DFT results

crystal; symmetry; case; theory; remark; atomic volume [Å^3/atom]; experiment
D03 GaMn3; -; under 4 GPa; DFT (PBEsol); -; 11; -
O2SeYb2; P-3m1; under 3 GPa; r2SCAN-L; -; 16; O2SeYb2 (P-3m1) at ambient pressure: volume 16.41 Å³/atom (diffraction)
Ba3O9ScTi2; P-3m1; -; r2SCAN meta-GGA; -; 13; -
chalcopyrite CdSiAs2; I-42d; -1% uniaxial strain along [001]; r2SCAN meta-GGA; -; 24; -
Se6Ti2Zr; C2/m; -; r2SCAN+D3(BJ); -; 24; -
N2ScY; C2/m; -; DFT (PBEsol); -; 13; -
Mn2PtIn3; P4/mmm; -; DFT (PBEsol); -; 17; -
Nb7Ru; Im-3m; +4.5% uniaxial deformation along [001]; r2SCAN+SOC; -; 18; -
CuOY3; P4/mbm; -; r2SCAN meta-GGA; -; 20; -
Ni3RuY4; I4/mmm; -; r2SCAN meta-GGA; -; 19; -
Cs2NaO4Sb; I-4; under 2 GPa; PET-OMat-S (machine-learned potential); -; 21; -
CdMgMo2O8; P2; -; DFT (PBEsol); -; 12; -
BaLa2Nb2O9; I4/mmm; +0.5% uniaxial deformation along [100]; PET-MAD-S 1.6+D3(BJ) (machine-learned potential); -; 14; -
CN2Nb2Ta; P-3m1; -; r2SCAN meta-GGA; -; 11; -
C14H6Br2O2; P-1; under 4 GPa; PET-OMat-S+D3(BJ) (machine-learned potential); -; 10; C14H6Br2O2 (P-1) at ambient pressure: volume 11.91 Å³/atom (100 K, diffraction)
Br6PdSr; R-3; +2% uniaxial deformation along [1-100]; PET-OMAD-S (machine-learned potential); -; 29; -
Al4CdSb4Se; R3m; -2.4% uniaxial deformation along [11-20]; PET-MAD-S 1.6+D3(BJ) (machine-learned potential); -; 29; -
CeFe2Zn3; P6/mmm; -; DFT (PBEsol); doubtful; 15; -
AuMn3Nb2; P63/mmc; -; MACE-MPA-0 (machine-learned potential); -; 15; -
BaCaPb; Pnma; -1% biaxial strain in the (100) plane; r2SCAN meta-GGA; -; 38; -
C4Cl3CoGeO4; R3; under 1 GPa; SevenNet-l3i5+D3(BJ) (machine-learned potential); -; 17; -
CTe2; Cmce; at 0.5 GPa; DFT-LDA; -; 26; -
C5HfSi2Ta2; R3m; -; r2SCAN meta-GGA; -; 13; -
GaN2Ti3; P63/mmc; under 10 GPa; r2SCAN meta-GGA; -; 11; -